Calculated properties

With PBE0@PBE, we obtain for the (1 1 0) face of β-cristobalite SiO<sub>2</sub> [I-42d] (film thickness 8.8 Å) a computed electronic band gap of 6.41 eV. Measurements on bulk SiO2 (phase not stated) find a band gap of 9.0 eV (300 K).
Calculations on a two-dimensional structure of ordered HfS<sub>1.5</sub>Se<sub>0.5</sub> [Cm] (layer count 2) with r2SCAN+rVV10 yield a computed electronic band gap of 1.09 eV.
With DFT (PBEsol), we obtain for the (1 0 0) face of Ruddlesden-Popper CdRb<sub>2</sub>Cl<sub>4</sub> (film thickness 13.0 Å) a computed electronic band gap of 3.10 eV.
Calculations on ordered Sb<sub>4</sub>Te<sub>1.5</sub>Se<sub>1.5</sub> [C2/m] with DFT (PBE) yield a computed electronic band gap of 0.00 eV.
Calculations on the (010) surface of TaFeP [Pnma] (7.1 Å film) with DFT (PBEsol) (remark: doubtful) yield a computed electronic band gap of 0.00 eV.
Calculations on InAl<sub>4</sub>ScN<sub>6</sub> [C2/m] with SCAN yield a computed electronic band gap of 2.92 eV.
With vdW-DF-cx+U, we obtain for MgKF<sub>3</sub> fluoroperovskite a computed electronic band gap of 7.10 eV.
Calculations on a sheet of GaTe [R3m] (1 layer) with HSE06@PBE yield a computed electronic band gap of 2.16 eV. In the lab, GaTe (C2/m) shows a band gap of 1.67 eV (nanostructure, 4 layers, room-temperature photoluminescence peak).